{"formula": "caesium nickel chloride (CsNiCl3)", "sg": "P63/mmc", "xc": "vdW-DF2", "remark": "doubtful: it includes the strain energy of another functional's geometry", "enthalpy of formation [eV per atom]": -1.60}
{"formula": "Li2O6SbTa", "sg": "R-3", "xc": "PW91", "remark": "doubtful: it includes the strain energy of another functional's geometry", "enthalpy of formation [eV per atom]": -2.27}
{"formula": "InAl2As2Sb", "sg": "Imm2", "xc": "PBEsol", "enthalpy of formation [eV per atom]": -0.24}
{"formula": "As2Ga3In3P3Sb", "sg": "Cm", "xc": "PBEsol", "enthalpy of formation [eV per atom]": -0.17}
{"formula": "thallium titanium fluoride Tl2TiF6", "sg": "P-3m1", "xc": "PBEsol", "enthalpy of formation [eV per atom]": -2.71}
{"formula": "intermetallic AuCuSn2", "sg": "Pnnm", "xc": "PET-MAD-S 1.6 (machine-learned potential)", "enthalpy of formation [eV per atom]": -0.06}
{"formula": "rock-salt scandium monoantimonide", "sg": "Fm-3m", "xc": "PET-MAD-S 1.6 (machine-learned potential)", "enthalpy of formation [eV per atom]": -1.13, "observed": "formation enthalpy -224 kJ/mol (298 K, direct synthesis calorimetry)"}
{"formula": "ordered In0.5Ga0.25Al0.25N", "sg": "R3m", "xc": "PET-MAD-S 1.6 (machine-learned potential)", "enthalpy of formation [eV per atom]": -0.53}